First-principles data

According to DFT (PBE), CoPRe in Pnma (sheared by +2.25% between the [010] and [100] axes) has a calculated band gap of 0.00 eV.

At the hybrid DFT (HSE06) level, AlP₂Sc in P3m1 (at 1 GPa) shows a calculated band gap of 2.51 eV.

At the DFT (r2SCAN) level, anatase HfO₂ (-2% biaxial strain parallel to (001)) shows a calculated band gap of 5.25 eV. When unstrained HfO2 (monoclinic, P21/c) is measured, the band gap is 6.0 eV (approximate).

According to DFT (LDA), cubic BaO₃Ti in Pm-3m has a calculated band gap of 1.62 eV. Measurements on BaO3Ti (Pm-3m) find a band gap of 3.41 eV (thermal gap from high-temperature equilibrium conductivity (above 600 C), conductivity minimum vs PO2).

According to DFT (PBE), MgO₂Zn in P3m1 (+1.6% biaxial strain parallel to (0001)) has a calculated band gap of 1.57 eV. In the lab, MgO2Zn (alloy, P63mc) shows a band gap of 4.5 eV (film).

At the HSE06@PBE level, rock salt IK shows a calculated band gap of 4.83 eV. As measured, it has a band gap of 6.34 eV.

According to SCAN, Ba2CaSn3O9 in P-3m1 (on the lattice of Ba2CaTi3O9) has a calculated band gap of 3.35 eV.

According to DFT (r2SCAN), I₂MoP₂W in Pmc2₁ (-1.5% biaxial strain parallel to (010)) has a calculated band gap of 0.00 eV.

According to DFT (PBEsol), PdPtSi₂ in Pmn2₁ (+2% biaxial strain parallel to (010)) has a calculated band gap of 0.00 eV.

At the hybrid DFT (HSE06) level, Ba₂MoO₈RuSr₂ in Amm2 shows a calculated band gap of 0.83 eV.

According to hybrid DFT (HSE06), O₃S₃Sc₄ in P2/m (at 8 GPa) has a calculated band gap of 0.76 eV.

At the DFT (LDA) level, AgNO₂ in Imm2 shows a calculated band gap of 0.82 eV.